DFT results

Q: What does DFT-HSE06 give for CdMg2Se4Zn (space group Cm, #8)?
A: The theoretical smallest direct gap is 2.594 eV.

Q: What does DD-RSH-CAM give for Cl4Cs2F2Se (space group I4/mmm, #139) (+2.25% strain applied along the [110] axis)?
A: The theoretical smallest direct gap is 5.250 eV.

Q: What does GW (G0W0 from HSE06) give for ordered Sc0.75Al0.25N (space group Pm-3m, #221) (P = 5 GPa)?
A: The theoretical smallest direct gap is 1.734 eV.

Q: What does DFT-HSE06 give for GeSi2 (space group P-3m1, #164) (P = 0.5 GPa)?
A: The theoretical smallest direct gap is 1.971 eV.

Q: What does DFT-r2SCAN give for AlSb (space group P4_2/mnm, #136) (-0.5% strain applied along the [110] axis)?
A: The theoretical smallest direct gap is 1.224 eV.
In experiments on unstrained AlSb (F-43m), the smallest direct gap is 2.3 eV.

Q: What does DD-RSH-CAM give for MoO4Sn (space group P2_13, #198)?
A: The theoretical smallest direct gap is 4.835 eV.

Task: estimate the DFT-HSE06 result for Ba3In2O6 (space group I4/mmm, #139).
Answer: theoretical smallest direct gap 2.894 eV

Q: What does AM05 give for ordered Cd0.75Zn0.25Se (space group P-43m, #215)?
A: The theoretical smallest direct gap is 0.689 eV.

Task: estimate the LAK result for InAlSb2 (space group P-4m2) (at 1 GPa).
Answer: theoretical smallest direct gap 0.929 eV

Task: estimate the DFT (LDA) result for Ca3S2Se (space group P-3m1, #164).
Answer: theoretical smallest direct gap 2.836 eV

Task: estimate the GW (G0W0 from r2SCAN) result for O2RbSc (space group P6_3/mmc, #194) (P = 3 GPa).
Answer: theoretical smallest direct gap 6.105 eV

Q: What does DFT-PBEsol give for CdIn2O6Si (space group R3, #146) (at the lattice parameters of ZnIn2SiO6)?
A: The theoretical smallest direct gap is 2.042 eV.